DFT results

crystal, symmetry, system, functional, remark, result, experiment
Y₂NiN₂, I4/mmm, -, DFT (r2SCAN), doubtful, "directionally averaged bare plasma frequency 1.541 eV; Drude ħω_p (ab-plane component) 1.140 eV; bare c-axis plasma frequency ωp,c 2.127 eV; direction-averaged ρλ 77.77 10⁻¹⁶ Ω m²; ρλ figure of merit for c-axis transport 42.59 10⁻¹⁶ Ω m²", -
ordered Sr₀.₅Ca₀.₅I₂, P2/m, -, rVV10, -, calculated band gap 3.2 eV, -
ScMnCuPt, F-43m, -, MACE-MPA-0 (machine-learned potential), -, enthalpy of formation -0.5 eV per atom, -
Ga4Al3P3Sb4, R3m, +2.25% shear strain between [0001] and [1-100], DFT (r2SCAN), -, E_strain 1.391 meV per atom; shearing stress 0.793 GPa, -
wurtzite cadmium monoxide, -, -, PBE0, doubtful: it includes the strain energy of another functional's geometry, ΔE relative to the ZB phase -14.50 meV per atom, -
ordered TaGe₀.₂₅Sn₀.₇₅, P4̄3m, -, DFT (r2SCAN), -, calculated band gap 0.0 eV, -
GeSb₃, R3̄m, -, HSEsol, -, calculated band gap 0.0 eV, -
Y₃AlN₄, R3m, -, MS-PBEl, -, enthalpy of formation -1.3 eV per atom, -
ordered Hf₀.₂₅Zr₀.₇₅Al, Cm, -, PET-OMAD-S (machine-learned potential), -, lowest ω_opt(Γ) (< 0 if imaginary) 32.26 cm-1, -
Hf₂Cr₃Mn, R3̄m, "uniaxially strained by +3.6% along [112̄0], zero transverse strain", DFT (PBEsol), -, electronic DOS in a window of about ±0.2 eV centered on the Fermi energy 0.703 states/eV per atom; E_strain 17.05 meV per atom; tension-positive uniaxial stress 10.41 GPa, -
Nb₂CP₂, C2/m, -, rVV10, -, crystal density 5.985 g/cm3; average nearest-neighbor distance ⟨dNN⟩ 2.276 Å; unit-cell parameter a 5.735 Å; unit-cell edge length b 3.227 Å; lattice constant c 7.937 Å; angle β between the conventional lattice vectors a and c 101.0 °, -
HgWO4, C2/c, -, DFT (r2SCAN), doubtful: two programs disagree under PBEsol, ε(0) 12, -
ordered ZnSnS₁.₅Se₀.₅, R3m, -, DFT (r2SCAN), doubtful: it relaxed to a cell whose proportions differ from the given one's by over 8%, me* 0.75 m_e, -
Mg₂AuAg, P4/mmm, -, DFT (PBEsol), -, product of resistivity and electron mean free path in the ab plane 9.514 10⁻¹⁶ Ω m²; ρλ figure of merit for c-axis transport 9.261 10⁻¹⁶ Ω m²; polycrystalline Poisson's ratio ν (Hill average) 0.328; polycrystalline longitudinal sound velocity 3.880 km s⁻¹; polycrystalline shear wave velocity 1.965 km s⁻¹; Debye temperature from elastic constants 252.9 K, -
Cu₂CdGeSe₃Te, Cm, +0.5% uniaxial strain parallel to [010], r2SCANh, -, calculated minimum direct band gap 0.681 eV, -
TaCuGa₂, P4/mmm, -, r2SCAN-L, -, mean atomic volume 15 Å3/atom, -
Y₂RhCdAl₄, Amm2, -, DFT (LDA), -, calculated band gap 0.0 eV, -
LaPtNiSi, R3m, -, DFT (r2SCAN), -, "electronic DOS in a window of about ±0.2 eV centered on the Fermi energy 0.455 states/eV per atom; ⟨vF⟩ 5.736 10⁵ m/s; directionally averaged bare plasma frequency 4.948 eV; Drude ħω_p (ab-plane component) 5.672 eV; bare c-axis plasma frequency ωp,c 3.017 eV; direction-averaged ρλ 13.40 10⁻¹⁶ Ω m²", -
Ag₂TeI₆, P3̄1m, -, LDA (VWN), -, calculated minimum direct band gap 1.193 eV, -
CaZn2P2, P-3m1, -, DFT (r2SCAN), -, crystal density 4.061 g/cm3; average nearest-neighbor distance ⟨dNN⟩ 2.525 Å; unit-cell parameter a 4.014 Å; lattice constant c 6.822 Å; ⟨d⟩ from the P site to its 7 NNs 2.655 Å, "a = 4.038, c = 6.836 Å (diffraction)"
Sr₂Au₂ZnSi₅, Amm2, +1% uniaxial strain parallel to [100], DFT (PBEsol), -, electronic DOS in a window of about ±0.2 eV centered on the Fermi energy 0.362 states/eV per atom; E_strain 0.379 meV per atom; tension-positive uniaxial stress 0.688 GPa, -
yttrium oxyselenide, P3̄m1, biaxially strained by +3.6% in the (0001) plane, DFT (LDA), -, mean atomic volume 17 Å3/atom, -
Cr₃S₂, I4/mmm, -, r2SCAN+D3(BJ), -, crystal density 5.411 g/cm3; average nearest-neighbor distance ⟨dNN⟩ 2.357 Å; unit-cell parameter a 2.947 Å; lattice constant c 15.56 Å; mean first-shell distance at the Cr site 2.573 Å, -
Ba2GeO4, Pnma, -, hybrid DFT (HSE06), -, calculated band gap 5.9 eV, -